formula & symmetry & system & theory & remark & result & lab value \\
\hline
ZnWO4 & I41/a & - & PBEsol & doubtful: it relaxed to a cell whose proportions differ from the given one's by over 8% & atomic volume 10.9 A^3/atom & ZnWO4 (P2/c): volume 11.07 Å³/atom (293 K, diffraction) \\
Ca6STeSe4 & C2/m & - & AM05 & doubtful & electron band mass 0.39 m0 & - \\
hexagonal LiBa$_2$CuP$_2$ & P-6m2 & - & LDA & doubtful: the gap is so narrow that the bands may be inverted & electron band mass 0.46 m0 & - \\
trigonal KYTe$_2$ & P-3m1 & - & PET-OMat-S (machine-learned potential) & - & atomic volume 36.6 A^3/atom & - \\
Zr2CoRh & P4/mmm & - & MACE-MPA-0 (machine-learned potential) & - & enthalpy of formation -0.52 eV per atom & - \\
rhombohedral KNaCa$_2$Br$_6$ & R3 & with the lattice vectors of KNaSr$_2$Br$_6$ & MACE-MPA-0+D3(BJ) (machine-learned potential) & - & wavenumber of the lowest-lying optical phonon at the Brillouin zone centre (negative if imaginary) 40.35 1/cm & - \\
rhombohedral Sn$_3$NO$_4$F$_3$ & R3 & - & SevenNet-l3i5 (machine-learned potential) & - & wavenumber of the lowest-lying optical phonon at the Brillouin zone centre (negative if imaginary) 50.94 1/cm & - \\
rutile GeO$_2$ & P4$_2$/mnm & ε$_{biax}$ = -1% in the (110) plane & HSE06 & - & calculated E$_g$ 3.97 eV & unstrained GeO2 (rutile, P42/mnm): band gap 4.68 eV (10 K, optical absorption) \\